DFT results

chalcopyrite-type ZnGeP₂(110) surface, 5.8 Å slab
functional: PBEsol
electron affinity (EA): 5.15 eV
experimental value: ZnGeP2 (I-42d): electron affinity = 3.5 eV

ordered Ga₀.₅Al₀.₅BN₂(112̄0) surface (space group No. 156), 7.2 Å slab
functional: LDA
electron affinity (EA): 3.18 eV

ScHO2 (space group Cmc21), sheet, 3 layers
functional: LAK
electron affinity (EA): 0.81 eV

Mg₂Zn₄S₃Te₃(010) surface (space group No. 8), 6.2 Å slab
functional: HSE06@PBE
electron affinity (EA): 3.12 eV

rutile SnO2 (space group P42/mnm), (100) surface, 11.9 Å film
functional: PW91
electron affinity (EA): 6.54 eV
experimental value: SnO2 (P42/mnm): electron affinity = 4.8 eV

Mg₂Si, (111) surface slab, about 15 Å thick, with beryllium in place of the outermost magnesium
functional: AM05
electron affinity (EA): 4.50 eV

NaGeN (space group P63mc), (11-20) surface, 4.7 Å film
functional: PBE
electron affinity (EA): 2.09 eV

MgTiO₃(001) surface (space group No. 12), 12.7 Å slab
functional: PBEsol
electron affinity (EA): 3.66 eV

CdP2SnS6 (space group R-3), sheet, 1 layer
functional: rev-vdW-DF2
electron affinity (EA): 3.97 eV

ordered Ca₀.₅Sr₀.₅F₂(112̄0) surface (space group No. 166), 5.9 Å slab
functional: PBEsol
electron affinity (EA): 0.96 eV

ordered Al₀.₂₅Ga₀.₇₅Te₀.₅Se₀.₂₅S₀.₂₅, isolated sheet
functional: PBEsol
remark: doubtful
electron affinity (EA): 4.11 eV

matlockite (PbFCl), (100) slab, 4.1 Å slab
functional: RPBE
electron affinity (EA): 3.37 eV

TiSiC2 (space group P3m1), (11-20) surface, 9.7 Å film
functional: PBEsol
electron affinity (EA): 3.36 eV

brookite TiO₂(010) surface, 4.6 Å slab
functional: HSE06
electron affinity (EA): 4.26 eV
experimental value: TiO2 (rutile, P42/mnm): electron affinity = 3.9 eV (approximate)

MgSnBr₆, isolated sheet
functional: PBE
electron affinity (EA): 5.24 eV

2H-MoTe2 (space group P63/mmc), sheet, 3 layers
functional: PBEsol
electron affinity (EA): 4.00 eV
experimental value: MoTe2 (P63/mmc): electron affinity = 4.14 eV (film, 5.6 nm, UPS valence edge combined with the Tauc gap)